Simulation summary

hexagonal N2 W1 Zr1 in P-6 by hybrid DFT (HSE06) -> near-Fermi-level density of states (DOS, window half-width ≈ 0.4 eV) 0.114 states/eV per atom
(110)-oriented monoclinic Ga2 O7 V2 surface in C2/m, 4.9 Å thin film by HISS (remark: doubtful: the cells may be in different spin or electronic states, so their differences needn't come from the stated change) -> valence band maximum below the vacuum level 7.19 eV
Fe4Al3B2 in P4/mmm, Pt substituting for Fe (14-fold site), 1 in 16 by SevenNet-0 (machine-learned potential) -> substitution energy E_sub -0.02 eV
rhombohedral Cd1 Hg2 Te5 Zn2 in R3m by DFT-PBEsol -> atomic volume 31.7 Å³ per atom
RbAu2AsS4 in I222, (010) surface, 11.8 Å film by DFT-PBEsol -> valence band maximum below the vacuum level 5.44 eV
AgZn2AlSe4 in I-42m by hybrid DFT (HSE06) -> a-axis lattice constant 5.839 Å, length of lattice vector c 11.24 Å
monoclinic Al2 Ir2 Ni1 Zn1 Zr3 in Cm, Ti atom occupying a Zr lattice site (TiZr) (site 1 of 2), substituted fraction x = 1/9 by DFT-PBEsol -> substitution energy E_sub 0.41 eV
cubic Au2 Mg1 Sn1 in Fm-3m by DFT-PBEsol (remark: without LO-TO splitting) -> highest optical phonon frequency at Γ 189 cm⁻¹
L12 TaRh3, Sb atom occupying a Ta lattice site (SbTa), substituted fraction x = 1/8 by DFT (r2SCAN) -> a-axis lattice constant 3.871 Å, average distance from the impurity site to the 12 nearest atoms 2.774 Å, relative change in volume per atom 0.589 %
(010)-oriented monoclinic lutetium disilicate surface in P21/c, 5.3 Å thin film by r2SCAN+rVV10 -> calculated minimum direct band gap 4.064 eV [observed: bulk Lu2Si2O7 (C2/m): optical gap = 7.15 eV (10 K, exciton peak in synchrotron VUV luminescence excitation)]
(110)-oriented tetragonal Mo1 Zr5 surface in P4/mmm, 4.7 Å thin film by hybrid DFT (HSE06) -> near-Fermi-level density of states (DOS, window half-width ≈ 0.2 eV) 1.044 states/eV per atom
Yb3AuIn3Ge2 in P-62m, (10-10) surface, 18.9 Å film by DFT (r2SCAN) -> average nearest-neighbour interatomic distance 2.873 Å, distance between the top and bottom atomic planes of the slab 17.70 Å, shortest nearest-neighbor distance 2.740 Å
Sr3FeN3 in P63/m, Ba substituting for Sr, 1 in 12 by DFT (r2SCAN) -> a-axis lattice constant 7.666 Å, length of lattice vector c 5.306 Å, average distance from the impurity site to the 5 nearest atoms 2.802 Å, relative change in volume per atom 1.697 %
cubic In2 N1 Ni6 in Fm-3m, neutral N vacancy defect (VN), relative to the pure elements, supercell of 36 atoms by hybrid DFT (HSE06) (remark: doubtful: it includes the strain energy of another functional's geometry) -> E_form 0.91 eV
tetragonal Ag2 Al3 Cu1 W2 in P4mm, Zr atom occupying a W lattice site (ZrW) (next to 4 Ag, 4 Al and 4 Cu), substituted fraction x = 1/8 by optB86b-vdW (remark: doubtful: it includes the strain energy of another functional's geometry) -> substitution energy E_sub -1.53 eV
tetragonal Br1 Cs2 Hf1 I5 in I4mm by DFT-PBEsol -> a-axis lattice constant 8.129 Å, length of lattice vector c 11.31 Å
(010)-oriented monoclinic Ba2 O5 Y2 surface in C2/m, 8.5 Å thin film by MACE-MPA-0+D3(BJ) (machine-learned potential) -> surface energy 0.88 J m⁻²
orthorhombic Mo1 Nb1 Se3 Te1 in Pmn21 by HSE06+D3(BJ) -> calculated electronic band gap 0.00 eV
tetragonal P2 Pd4 Y1 in P42/mnm, neutral Pd vacancy defect (VPd), relative to the pure elements, supercell of 28 atoms by r2SCAN+rVV10 (remark: doubtful: it includes the strain energy of another functional's geometry) -> E_form 1.19 eV
antiperovskite tetramanganese nitride, Ag atom occupying a Mn lattice site (AgMn) (12-fold site), substituted fraction x = 1/32 by hybrid DFT (HSE06) -> substitution energy E_sub -1.05 eV
rhombohedral Mg1 Ni1 O3 in R-3 by DFT (r2SCAN) (remark: doubtful) -> harmonic mean of the directional hole effective masses 5.949 mₑ
orthorhombic barium metaniobate in Pbam, Pb atom occupying a Nb lattice site (PbNb), 25% Pb doping by DD-RSH-CAM (remark: doubtful: the k-mesh, or the interpolation on it, may be too coarse) -> calculated largest eigenvalue gap in the neighborhood of the Fermi level 1.281 eV, calculated electronic gap between occupied and empty levels 0.000 eV [observed: undoped BaNb2O6 (C2221): band gap = 3.84 eV (powder, diffuse reflectance)]
tetragonal Hf1 P2 Sc1 in I41/amd by hybrid DFT (HSE06) -> near-Fermi-level density of states (DOS, window half-width ≈ 0.2 eV) 0.284 states/eV per atom
triclinic Pt4 S1 Se6 Te1 in P1, N atom occupying a S lattice site (NS), substituted fraction x = 1/4 by SevenNet-0 (machine-learned potential) (remark: doubtful: it includes the strain energy of another functional's geometry) -> substitution energy E_sub 3.03 eV